First-principles data

GFN1-xTB (tight binding) run on Al4NPAs2 [Cm] (remark: without LO-TO splitting) finished: maximum zone-center phonon frequency (no LO-TO splitting) = 451 cm-1
SevenNet-0 (machine-learned potential) run on Ca2PbF6 [P-3m1, #164], +0.5% biaxial strain in the (11-20) plane finished: strain-induced change in total energy = 0.242 meV atom⁻¹, average in-plane normal stress (+ tensile, − compressive) = 0.506 GPa
r2SCAN run on SnGeSiS6 [Cc] finished: volume = 24.6 Å3/atom
PBE run on TiCoCu2 [Pmmm, #47], +0.75% uniaxial strain along [100] finished: total magnetic moment per atom = 0.09 μ_B/atom
rev-vdW-DF2 run on Sc2Ge2Te5 [P-3m1, #164], -1% biaxial strain in the (0001) plane finished: out-of-plane strain normal to (0001) = 0.702 %
PBEsol run on TiYLu2O6 [R32, #155] finished: total magnetic moment per atom = 0.10 μ_B/atom
PBE run on TaNbSe5 [Pm, #6] finished: volume = 28.8 Å3/atom
r2SCAN run on LiZn2Pt [Fm-3m] finished: density ρ = 10.02 g/cm3, average nearest-neighbor distance = 2.617 angstrom, unit cell dimension a = 6.043 angstrom, average of the 8 shortest interatomic distances from the Zn site = 2.617 angstrom
PBEsol run on LiCrS2 [C2/m, #12], +0.8% biaxial strain in the (001) plane finished: total magnetic moment per atom = 0.00 μ_B/atom
SevenNet-0 (machine-learned potential) run on Mo2Co [Fm-3m, #225] finished: formation energy per atom = 0.51 eV per atom
LAK run on MnFeAlAs [P2_1, #4] finished: computed band-gap energy = 0.00 eV
PET-MAD-S 1.6+D3(BJ) (machine-learned potential) run on CuPt-ordered In2PAs, +1% uniaxial strain along [0001], other dimensions held (remark: without LO-TO splitting) finished: maximum zone-center phonon frequency (no LO-TO splitting) = 299 cm-1
PBE run on HfRhSi [P-62m, #189] finished: average DOS within approximately ±0.2 eV of the Fermi level = 0.641 states/eV per atom
PBE run on LaRu2As2 [I4/mmm, #139] finished: average DOS within approximately ±0.2 eV of the Fermi level = 0.532 states/eV per atom
PBEsol run on RuCo2Ni2Si10 [R3m], +1.2% biaxial strain in the (0001) plane finished: out-of-plane strain normal to (0001) = -1.146 %
PW91 run on NiFe [Pm-3m] finished: average DOS within approximately ±0.2 eV of the Fermi level = 1.486 states/eV per atom, mean Fermi velocity ⟨vF⟩ = 2.687 10⁵ m/s, spin polarization ratio near the Fermi energy = -78.33 %, maximum spin magnetic moment on a single atom = 2.622 μ_B; vs measured: Fe0.5Ni0.5 (alloy, Fm-3m): ordered moment = 2.6 μB (for Fe, neutron diffraction and magnetometry)
r2SCAN run on TiCo2Mn [Fm-3m, #225] (remark: doubtful) finished: volume = 12.5 Å3/atom
PBEsol run on Sn3Sb [Pm], on the lattice of Bi3Sb finished: computed band-gap energy = 0.00 eV
PBEsol run on Si3GeP4SeO [P1, #1] finished: volume = 19.7 Å3/atom
RPBE run on CoNiGeSi [P2_1, #4] finished: average DOS within approximately ±0.2 eV of the Fermi level = 0.449 states/eV per atom
r2SCAN run on CdHgZnS3 [P3m1, #156], +2% biaxial strain in the (0001) plane finished: softest optical mode frequency at q = 0 (negative if unstable) = 29.70 cm-1
HSE06@PBE run on Mg3Y2As4 [P-43m, #215], -0.75% biaxial strain in the (001) plane finished: computed band-gap energy = 1.94 eV
AM05 run on Ca2LaRuO6 [R-3, #148] (remark: doubtful: the gap is so narrow that the bands may be inverted) finished: CBM effective mass = 0.80 m_e
PBEsol run on Na2Cd3Te4 [P-43m, #215] finished: volume = 33.5 Å3/atom
PET-OMat-S+D3(BJ) (machine-learned potential) run on Ba4CaO5 [I4/mmm, #139], +0.8% biaxial strain in the (100) plane finished: volume = 20.5 Å3/atom
MACE-MPA-0 (machine-learned potential) run on PbCdSe2 [P3m1] finished: elastic tensor component C11 = 37.91 GPa, elastic tensor component C12 = 23.35 GPa, elastic tensor component C13 = 24.44 GPa, elastic tensor component C33 = 50.53 GPa, elastic tensor component C44 = -6.44 GPa
PBE+SOC run on Cs2HgSe [Fm-3m], on the lattice of Cs2HgTe finished: computed minimum direct band gap = 1.754 eV
HSE06@PBE run on trigonal LiNbO3 finished: computed band-gap energy = 5.45 eV; vs measured: band gap = 4.0 eV (trigonal)
Stillinger-Weber (force field) run on HgZnS2 [P3m1, #156] finished: bulk modulus K = 85 GPa
PBE+U run on Eu2Ni9Cu3P7 [P-6, #174] finished: volume = 13.2 Å3/atom
r2SCAN run on KAuS [Cmcm, #63], -2.4% uniaxial strain along [001], other dimensions held finished: reciprocal of the direction-averaged inverse hole effective mass = 0.901 m_e
AM05 run on CuAl2-type CrSb2, spins ferromagnetic finished: average DOS within approximately ±0.4 eV of the Fermi level = 0.693 states/eV per atom, spin polarization ratio near the Fermi energy = 19.82 %, maximum spin magnetic moment on a single atom = 1.971 μ_B; vs measured: CrSb2 (orthorhombic marcasite, Pnnm): ordered moment = 1.9 μB (for Cr, neutron diffraction)